According to PET-MAD-S 1.6 (machine-learned potential), In2NP [P3m1, no. 156] (+4.5% shear deformation between [1-100] and [0001]) (remark: without LO-TO splitting) has a highest Γ-point phonon frequency of 503 cm^-1. At the GGA-PBEsol level, orthorhombic perovskite BaTiO3 (-1.5% uniaxial strain parallel to [010]) shows a strain energy per atom of 2.227 meV atom⁻¹ and a σ_uniaxial (tensile > 0) of -3.547 GPa. At the PBE+D3(BJ) level, InBi [P4/nmm] (+2.4% uniaxial strain along [001], other dimensions held) shows a theoretical Eg of 0.0 eV. At the HSE level, NaLi2CuTiSe4 [P-42m, no. 111] (at p = 1 GPa) shows a theoretical lowest direct bandgap of 2.972 eV. At the GGA-PBE level, BaCaF4 [R-3m] (+1.5% biaxial strain in the (11-20) plane, other dimensions held) shows a strain energy per atom of 3.284 meV atom⁻¹ and an average in-plane stress (tensile positive) of 1.931 GPa. According to r²SCAN+D3(BJ), CsKGe2Br6 [Pm, no. 6] (-1% uniaxial strain parallel to [100]) has a strain energy per atom of 0.261 meV atom⁻¹ and a σ_uniaxial (tensile > 0) of -0.218 GPa. According to DFT-LDA, VHf2NbO8 [Cmm2] has a theoretical Eg of 0.0 eV. According to GGA-PBE, Zn2Cd2HgSe5 (zinc cadmium mercury selenide) [P3m1, no. 156] has a volume of 27 Å^3/atom. According to HSE06@PBE, HfSn2S6 [C2/m] (at 4.5 GPa) has a theoretical Eg of 0.9 eV. Experiment gives NiAl (Pm-3m) a volume of 11.96 Å³/atom (diffraction). At the GGA-PBE level, B2 NiAl [Pm-3m] shows a volume of 12 Å^3/atom. At the SevenNet-0 (machine-learned potential) level, In4GaP3Sb2 [R3m, no. 160] (-4.5% (11-20) biaxial strain) shows a volume of 28 Å^3/atom. In the lab, TiO2 (P42/mnm) shows a volume of 10.41 Å³/atom (diffraction). According to optB86b-vdW, rutile TiO2 [P42/mnm] has a volume of 11 Å^3/atom. At the PET-OMat-S+D3(BJ) (machine-learned potential) level, HfTiCl8 (hafnium titanium chloride) [P2, no. 3] shows an enthalpy of formation of -2.0 eV atom⁻¹. According to MACE-MPA-0 (machine-learned potential), Li4PbSe2I2 [P4/mmm, no. 123] has an enthalpy of formation of -1.0 eV atom⁻¹. According to DFT-LDA, delta-WN (+2% (0001) biaxial strain) has an electronic density of states near the Fermi level (within about 0.2 eV) of 0.484 states/eV per atom, an average Fermi velocity of 7.239 10⁵ m/s, a strain energy per atom of 17.06 meV atom⁻¹ and an average in-plane stress (tensile positive) of 13.10 GPa. Experimentally, MgSiO3 (enstatite, Pbca) has a band gap of 8.8 eV (300 K, normal-incidence specular reflectance). At the GGA-PBEsol level, clinoenstatite (MgSiO3) shows a theoretical Eg of 4.7 eV. According to r²SCAN, La2Mn3Ir3Ge4 (lanthanum manganese iridium germanide) [P2/m, no. 10] (+0.75% (001) biaxial strain) has a net magnetization of 0.7 Bohr magnetons per atom. At the GGA-PBE level, RbMoRuAs2 (rubidium molybdenum ruthenium arsenide) [I-4m2, no. 119] (+2.4% uniaxial strain parallel to [110]) shows a ⟨ε⊥⟩ of -0.836 %. According to GGA-PBEsol, Pb2ZrSnO6 (lead zirconium tin oxide) [P4/mmm, no. 123] has a volume of 14 Å^3/atom. At the DFT-LDA level, GeIn2S2Te2 [R3m] shows a volume of 24 Å^3/atom. At the GGA-PBE level, Li16Nb2N8O [R-3, no. 148] (-1.6% (0001) biaxial strain) shows a volume of 10 Å^3/atom. According to r²SCAN+D3(BJ), In4Se3S [Cm, no. 8] (+1.5% (100) biaxial strain) has a theoretical lowest direct bandgap of 0.509 eV. At the PET-MAD-S 1.6 (machine-learned potential) level, cubic Laves phase SrPd2 (with the lattice vectors of SrRh2) shows a min. optical phonon freq. at Γ (imag. as negative) of 80.26 cm^-1. Experimentally, CaPdF6 (R-3) has c = 14.59 Å and a density of 3.8 g/cm³ (LiSbF6 type, direct density measurement). At the GGA-PBE level, CaPdF6 [R-3] shows a c lattice constant of 14.63 angstrom, a volumetric mass density of 3.425 g cm⁻³ and a mean nearest-neighbour (NN) spacing of 1.986 angstrom. At the PET-OMat-S (machine-learned potential) level, MgZnTe2O8 [P2, no. 3] shows a G_Hill of 62.99 GPa, an E_VRH of 161.3 GPa, a ν_VRH of 0.281, a longitudinal acoustic velocity (polycrystalline average) of 6.048 km/s, a S-wave velocity of the polycrystalline material of 3.339 km/s and an elastic Debye temperature θD of 489.6 K. According to optB88-vdW, WCS [C2/m, no. 12] has an electronic density of states near the Fermi level (within about 0.2 eV) of 0.415 states/eV per atom. At the PET-OMat-S (machine-learned potential) level, intermetallic PdNi2 [C2/c, no. 15] (-0.8% (010) biaxial strain) shows a strain energy per atom of 1.652 meV atom⁻¹ and an average in-plane stress (tensile positive) of -2.671 GPa. At the CHGNet 0.3.0+D3(BJ) (machine-learned potential) level, TiZrS4 [P-3m1] (-2.4% biaxial strain in the (0001) plane) shows a volume of 20 Å^3/atom. At the GGA-PBE level, GeSi3O8 [R3m] (remark: doubtful: it includes the strain energy of another functional's geometry) shows an enthalpy of formation of -2.4 eV atom⁻¹. According to GGA-PBEsol, Sb4TeSe [P-3m1, no. 164] has an enthalpy of formation of -0.1 eV atom⁻¹. Measurements on BiFeO3 (perovskite) find a saturation moment per atom of 0.01 μB (in a saturating field, 5 K, weak ferromagnetism of canted antiferromagnet, epitaxial film, SQUID magnetometry). At the GGA-PBE level, α-BiFeO3 (+1% biaxial (0001) strain at constant perpendicular cell length) shows a net magnetization of 0.0 Bohr magnetons per atom. At the DFT-LDA level, YSc5N6 [P-3m1] shows an electronic density of states near the Fermi level (within about 0.4 eV) of 0.048 states/eV per atom.